| formula | space group | case | experiment | method | remark | calculated band gap [eV] |
|---|---|---|---|---|---|---|
| trigonal Zr2RuVN4 | P3m1 | - | - | MS-B86bl | - | 0.00 |
| tetragonal CuAuSn | I4/mmm | biaxial ε∥ = +1%, (001) plane | - | PBEsol | - | 0.00 |
| orthorhombic InAl3PAs3 | Pmm2 | - | - | GW (G0W0@PBEsol) | - | 1.77 |
| orthorhombic Cs2Rb2AuBr3 | Cmmm | - | - | PBE0 | - | 4.64 |
| hexagonal Na3Sb | - | - | band gap 1.1 eV (hexagonal, Na3As type, n-type) | HSE06 | - | 1.09 |
| orthorhombic AuAg | Pmmn | - | - | HSE06 | - | 0.00 |
| B3 BeTe | - | - | band gap 2.8 eV (zinc blende, 300 K, indirect, optical reflection) | DD-r2SCANH | - | 3.01 |
| tetragonal CrMn2Ni | P4/mmm | uniaxially strained by +1.5% along [100] | - | optPBE-vdW | doubtful | 0.00 |
| monoclinic Ni2MnCu | C2/c | - | - | MVS | not the ground state | 0.00 |
| orthorhombic TaPt2 | Cmcm | uniaxially strained by +1.5% along [100] | - | PBEsol | - | 0.00 |
| Ni2In-type Mg2Sn | P63/mmc | - | Mg2Sn (antifluorite, Fm-3m): band gap 0.21 eV (298 K) | PBEsol+D3 | - | 0.00 |
| orthorhombic Al4GaP3Se3 | Pmm2 | - | - | RS-DDH | - | 1.97 |
| Cr3Si-type Nb3Rh | - | - | band gap 0 eV (a metal, no gap) | TPSS | - | 0.00 |
| tetragonal RbNaCdTe2 | I-4m2 | - | - | r²SCAN | - | 1.55 |
| orthorhombic HfTi2GeO8 | Imm2 | - | - | r²SCAN | - | 2.01 |
| trigonal MgPbZnSe3 | P3m1 | constrained to the MgHgZnSe3 lattice | - | HSE06 | - | 1.60 |
| chalcopyrite Ga0.5Al0.5As | - | - | - | r2SCANh | - | 2.23 |
| monoclinic Sr2MnPbTe4 | P2/m | - | - | DD-RSH-CAM | - | 2.06 |
| hexagonal GaBNAs | P-6m2 | biaxial ε∥ = -3%, (0001) plane | - | MS0 | - | 0.36 |
| orthorhombic Mg4SO3 | Amm2 | - | - | r2SCAN+D3(BJ) | - | 2.41 |
| tetragonal Y2Pd2O5 | P42/m | - | - | HSE06 | - | 2.99 |
| tetragonal In2PN | P-4m2 | - | - | HSE06 | - | 0.00 |
| rhombohedral Rh2PtCoAl4 | R-3m | - | - | PBEsol | - | 0.00 |
| rhombohedral Cd2Zn2S3Se | R3m | - | - | GW (G0W0@PBE) | - | 2.11 |
| orthorhombic InSnF5 | Immm | biaxial ε∥ = -0.75%, (001) plane | - | AM05 | - | 1.45 |
| KLi2Bi | Pmmn | - | - | PBEsol | - | 0.31 |
| tetragonal Pb2CaBiBr2Cl | P4/mmm | - | - | HISS | - | 0.00 |
| orthorhombic CdZn2SSe2 | Imm2 | constrained to the MgZn2SSe2 lattice | - | HSE06 | - | 2.26 |
| hexagonal In2O | P63mc | - | - | HSE06 | - | 0.00 |
| orthorhombic LiO3 | Imm2 | - | - | HSE06 | - | 0.00 |
| ZrHfNbN3 | P3m1 | -2.25% biaxial strain in the (0001) plane | - | HSE06 | - | 0.00 |
| orthorhombic Cu2HgSnSe2Te2 | Fmm2 | - | - | HSE12s | doubtful | 0.40 |